Simulation summary

HISS run on trigonal ordered Hg0.5Zn0.5S0.75Te0.25 [P3m1, #156], (11-20) face, 4.0 Å film (remark: doubtful: it includes the strain energy of another functional's geometry) finished: surface formation energy = 0.1 J m-2
DFT-PBEsol run on Ni9CuSi2 [P4/mmm], neutral Ni vacancy (site 4 of 4), 48-atom cell finished: average displacement of first-nearest-neighbor atoms away from the defect site = -0.040 Å, maximum displacement of a host atom from its unrelaxed position = 0.143 Å
DFT-PBEsol run on CaScZnGa, slab model of the (110) surface, about 7 Å thick, with Ba for the outermost Ca finished: mean nearest-neighbor separation = 2.895 Å, thickness between the outermost atoms = 6.689 Å, first-neighbor distance from a substitutional site to the film's host atoms = 3.259 Å
DFT-r2SCAN run on rhombohedral Hf3Zr3TiN8 [R-3m, #166], neutral missing nitrogen atom (6-fold site), 60-atom cell, from the pure elements (remark: doubtful) finished: defect formation energy = 4.3 eV
r2SCAN+D4 run on Ba2AuN2 [C2/c], (010) surface, 6.4 Å film finished: surface formation energy = 0.6 J m-2
GW (G₀W₀@r2SCAN) run on HfO2 [Pca21], Br substituting for O (3-fold site), 1 in 16 finished: computed largest gap near EF = 3.576 eV, computed gap between the highest occupied and lowest unoccupied levels = 1.282 eV [experimental value: undoped HfO2 (amorphous): band gap = 5.7 eV (electron energy loss spectroscopy)]
r2SCAN+SOC run on L10 NbIr, iridium-site bismuth, 1 in 16 finished: density of electronic states g(E) within roughly 0.4 eV on either side of the Fermi level = 0.705 states/eV per atom
r2SCAN+SOC run on rutile tin dioxide finished: computed Eg = 1.9 eV [experimental value: band gap = 3.6 eV (300 K, optical)]